Computed values

GFN1-xTB (tight binding) run on In4As3Bi [P-43m] finished: V/N = 31.4 A^3/atom
DFT (LDA) run on Ni2AgCuIn2 [No. 156], biaxial ε∥ = -3%, (11-20) plane finished: V/N = 14.0 A^3/atom
DFT-PBEsol run on ThNBr [No. 129] finished: V/N = 20.6 A^3/atom
DFT (r2SCAN) run on ordered Mg0.25Zn0.75Se [No. 115] finished: V/N = 23.6 A^3/atom
hybrid DFT (HSE06) run on cubic BaFeO3 [Pm-3m] finished: V/N = 12.2 A^3/atom; vs expt.: BaFeO3 (R3m): volume 13.08 Å³/atom (293 K, diffraction)
PET-OMat-S (machine-learned potential) run on AgCl [No. 186] finished: V/N = 27.6 A^3/atom; vs expt.: AgCl (Fm-3m): volume 21.33 Å³/atom (diffraction)
vdW-DF3-opt1 run on RbK4AgSb2 [No. 166] finished: V/N = 36.1 A^3/atom
BEEF-vdW run on Ca3Zn [No. 187] finished: V/N = 36.6 A^3/atom
PET-OMat-S (machine-learned potential) run on HfW [No. 129] finished: V/N = 18.9 A^3/atom
DFT (r2SCAN) run on Cu3Sn [P63/mmc], +2% biaxial strain in the (0001) plane finished: V/N = 14.4 A^3/atom; vs expt.: unstrained Cu3Sn (Cmcm): volume 14.29 Å³/atom (293 K, diffraction)
PET-MAD-S 1.6 (machine-learned potential) run on Ga3AlSb4 [Amm2] finished: V/N = 29.1 A^3/atom
PET-MAD-S 1.6 (machine-learned potential) run on SrB2PtO6 [R-3], +3% biaxial strain in the (11-20) plane finished: V/N = 12.0 A^3/atom
PET-OMat-S (machine-learned potential) run on Mg2ScAg [No. 99] finished: V/N = 21.2 A^3/atom
DFT (r2SCAN) run on K2CoF2Br2 [No. 12], biaxial ε∥ = +1%, (001) plane finished: V/N = 22.8 A^3/atom
MACE-MPA-0 (machine-learned potential) run on Cs2PbI4 [No. 12] finished: V/N = 50.9 A^3/atom
DFT (r2SCAN) run on ordered TiIn0.5Al0.5 [No. 123] finished: V/N = 17.5 A^3/atom